DFT-PBE predicts that Al2SnO5 in P-1, no. 2 (-0.8% equibiaxial strain in (001)) has an a-axis lattice constant of 5.783 angstrom, a unit-cell parameter b of 7.506 angstrom, a cell parameter along the c axis of 8.537 angstrom, a volumetric mass density of 4.814 g/cm^3, a mean nearest-neighbor separation of 1.899 angstrom and a shortest center-to-vertex distance in the O coordination polyhedron of 1.876 angstrom.
DFT-PBE gives VTiC2 in P4/mmm, no. 123 a compression modulus of 277 GPa.
PET-OMat-S (machine-learned potential) predicts that α-quartz SiO2 in P3121, no. 152 (-2% equibiaxial strain in (0001)) has a strain energy per atom of 3.302 meV atom⁻¹ and a mean in-plane stress σ∥ (positive = tensile) of -2.004 GPa.
PET-OMat-S (machine-learned potential) predicts that TaNb3Mo2C3 in P3m1, no. 156 has an E_f of -0.4 eV atom⁻¹.
WC gives CuNi2O4 in Fd-3m, no. 227 (+1.6% equibiaxial strain in (001)) (remark: doubtful) a DOS near EF (about ±0.4 eV) of 0.536 states/eV per atom and a spin polarization around the Fermi energy of 48.92 %.
DFT-PBE gives MnNiO2 in C2/m, no. 12 (remark: doubtful: it includes the strain energy of another functional's geometry) an E_f of -1.1 eV atom⁻¹.
r2SCAN+rVV10 predicts that CdNiCl4 in C2/m, no. 12 has a magnetic moment per atom of 0.3 Bohr magnetons per atom.
PET-OMat-S (machine-learned potential) gives SrCu2O2 in I41/amd, no. 141 a volume of 15 Å³/atom.
MACE-MPA-0 (machine-learned potential) gives Pb2Sn4S3Se3 in P2/m, no. 10 (+1.6% equibiaxial strain in (001)) a volume of 28 Å³/atom.
SevenNet-l3i5 (machine-learned potential) predicts that MnB2 in P6/mmm, no. 191 (+3% equibiaxial strain in (0001)) has a volume of 7 Å³/atom. As measured, unstrained MnB2 (P6/mmm) has a volume of 7.92 Å³/atom (diffraction).
PET-OMat-S (machine-learned potential) gives NaCl-type InTe (0.5 GPa) (remark: without LO-TO splitting) a highest phonon wavenumber at q = 0 (without LO–TO splitting) of 70 cm^-1.
DFT-PBEsol gives Cs4SnGeBr12 in R-3m, no. 166 a computed band-gap energy of 1.0 eV.